formula & space group & case & functional & result & measured \\
\hline
Ga$_2$Al$_2$N$_3$P & Pm & - & DFT (PBEsol) & crystal density 4.273 g/cm^3; mean NN distance 1.966 Å; cell parameter a 5.417 Å; b 3.314 Å; cell parameter along the c axis 5.766 Å; cell angle beta (conventional cell) 90.01 deg & - \\
cubic perovskite SrNbO$_3$ & - & - & DFT (PBE) & crystal density 5.658 g/cm^3; mean NN distance 2.200 Å; cell parameter a 4.063 Å; mean Nb-site bond distance (CN = 6) 2.031 Å & a = 4.02 Å (cubic perovskite) \\
ordered BaZr$_{0.5}$Ti$_{0.5}$O$_3$ & Fm$\bar{3}$m & -1.2% strain applied along the [001] axis & DFT (PBEsol) & crystal density 6.282 g/cm^3; mean NN distance 2.163 Å; smallest first-neighbour distance of titanium 1.952 Å; maximum first-shell bond length around titanium 1.988 Å; mean transverse strain ε$_{trans}$ 0.295 % & - \\
rhombohedral copper scandium oxide & - & - & DFT (PBE) & crystal density 4.452 g/cm^3; mean NN distance 1.917 Å; cell parameter a 3.249 Å; cell parameter along the c axis 17.20 Å; mean Sc-site bond distance (CN = 6) 2.136 Å & a = 3.223, c = 17.071 Å (3-layer polytype, powder X-ray diffraction) \\
C14 NbCo$_2$ & - & - & DFT (PBE) & crystal density 9.139 g/cm^3; mean NN distance 2.501 Å; cell parameter a 4.784 Å; cell parameter along the c axis 7.729 Å; mean Co-site bond distance (CN = 6) 2.390 Å & - \\
ZrNbGe2S8 & Immm & - & DFT (PBE) & crystal density 3.824 g/cm^3; mean NN distance 2.421 Å; cell parameter a 7.241 Å; b 8.270 Å; cell parameter along the c axis 8.497 Å; mean Nb-site bond distance (CN = 6) 2.469 Å & - \\
cubic SrHfO3 & Pm-3m & - & DFT (PBE) & crystal density 7.358 g/cm^3; mean NN distance 2.241 Å; cell parameter a 4.139 Å; mean Hf-site bond distance (CN = 6) 2.069 Å & a = 4.08 Å (E2_1 (perovskite type), listed as cubic, diffraction); SrHfO3 (perovskite): density 7.74 g/cm³ (from unit-cell volume) \\
TiVW$_2$ & P2/m & - & DFT (PBE) & crystal density 12.49 g/cm^3; mean NN distance 2.661 Å; cell parameter a 5.192 Å; b 4.403 Å; cell parameter along the c axis 5.504 Å; cell angle beta (conventional cell) 99.81 deg & - \\
Sc5Al3N8 & P2/m & - & DFT (PBE) & crystal density 4.163 g/cm^3; mean NN distance 2.151 Å; cell parameter a 5.344 Å; b 3.090 Å; cell parameter along the c axis 10.23 Å; cell angle beta (conventional cell) 99.50 deg & - \\
ordered GeS$_{1.5}$Se$_{0.5}$ & P3m1 & - & PBE+D3(BJ) & crystal density 4.459 g/cm^3; mean NN distance 2.447 Å; cell parameter a 3.451 Å; cell parameter along the c axis 11.57 Å; mean Ge-site bond distance (CN = 6) 2.457 Å & - \\
Ni$_3$In$_4$ & I4/mmm & - & DFT-LDA & crystal density 9.535 g/cm^3; mean NN distance 2.661 Å; cell parameter a 3.052 Å; cell parameter along the c axis 23.76 Å; mean Ni-site bond distance (CN = 12) 2.793 Å & - \\
MoSO4 & Cmmm & - & DFT (PBEsol) & crystal density 5.054 g/cm^3; mean NN distance 1.895 Å; cell parameter a 6.454 Å; b 6.508 Å; cell parameter along the c axis 3.004 Å; mean S-site bond distance (CN = 6) 1.957 Å & - \\
TaPtSi$_2$ & P4/mmm & - & DFT (PBEsol) & crystal density 12.42 g/cm^3; mean NN distance 2.661 Å; cell parameter a 4.233 Å; cell parameter along the c axis 3.225 Å; mean Ta-site bond distance (CN = 12) 2.771 Å & - \\
BaRhAgIn$_2$ & I4mm & - & DFT (PBEsol) & crystal density 7.844 g/cm^3; mean NN distance 2.840 Å; cell parameter a 4.558 Å; mean Rh-site bond distance (CN = 5) 2.683 Å & - \\
Sr$_4$MgZr$_3$O$_{10}$ & I$\bar{4}$m2 & - & DFT (PBEsol) & crystal density 4.423 g/cm^3; mean NN distance 2.296 Å; cell parameter a 4.105 Å; cell parameter along the c axis 36.02 Å; average Zr-site bond length (first coordination sphere) 2.054 Å & - \\
NbSi$_7$C$_4$Ge$_4$ & P3m1 & - & rev-vdW-DF2 & crystal density 4.372 g/cm^3; mean NN distance 2.127 Å; cell parameter a 3.036 Å; cell parameter along the c axis 29.89 Å; mean Nb-site bond distance (CN = 10) 2.904 Å & - \\
hcp aluminum & - & - & DFT (PBEsol) & crystal density 2.748 g/cm^3; mean NN distance 2.839 Å; cell parameter a 2.839 Å; cell parameter along the c axis 4.671 Å; mean Al-site bond distance (CN = 12) 2.846 Å & Al (fcc, Fm-3m): density 2.7 g/cm³ \\
ordered In$_{0.5}$Ga$_{0.5}$P & P3m1 & - & DFT (PBE) & crystal density 4.334 g/cm^3; mean NN distance 2.437 Å; cell parameter a 4.042 Å; cell parameter along the c axis 6.675 Å; mean P-site bond distance (CN = 4) 2.486 Å & - \\
ordered CoNiGe$_{0.5}$Si$_{0.5}$ & P$\bar{6}$m2 & - & DFT (PBE) & crystal density 8.235 g/cm^3; mean NN distance 2.339 Å; cell parameter a 3.940 Å; cell parameter along the c axis 5.038 Å; mean Co-site bond distance (CN = 14) 2.589 Å & - \\
CuBiH$_4$ & Cmmm & - & DFT (PBE) & crystal density 6.623 g/cm^3; mean NN distance 1.777 Å; cell parameter along the c axis 3.033 Å; average H-site bond length (first coordination sphere) 1.817 Å & - \\
Sn$_2$GeC$_5$ & Pmm2 & - & DFT (PBEsol) & crystal density 5.252 g/cm^3; mean NN distance 1.786 Å; cell parameter a 2.623 Å; b 6.837 Å; cell parameter along the c axis 6.525 Å; mean C-site bond distance (CN = 4) 1.810 Å & - \\
Lu$_2$Si$_2$O$_7$ (lutetium pyrosilicate) & Fd$\bar{3}$m & +1% strain applied along the [110] axis & r2SCAN meta-GGA & crystal density 7.917 g/cm^3; mean NN distance 1.882 Å; smallest first-neighbour distance of silicon 1.809 Å; maximum first-shell bond length around silicon 1.832 Å; mean transverse strain ε$_{trans}$ -0.245 % & unstrained Lu2Si2O7 (thortveitite type, monoclinic, C2/m): density 6.23 g/cm³ \\
NbReSe$_3$Te & P3m1 & - & rVV10 & crystal density 7.566 g/cm^3; mean NN distance 2.634 Å; cell parameter a 3.541 Å; cell parameter along the c axis 13.01 Å; mean Re-site bond distance (CN = 6) 2.576 Å & - \\
ScBi$_2$AlO$_6$ & R3 & - & DFT (PBE) & crystal density 7.628 g/cm^3; mean NN distance 2.036 Å; cell parameter a 5.604 Å; cell parameter along the c axis 14.07 Å; mean Bi-site bond distance (CN = 6) 2.427 Å & - \\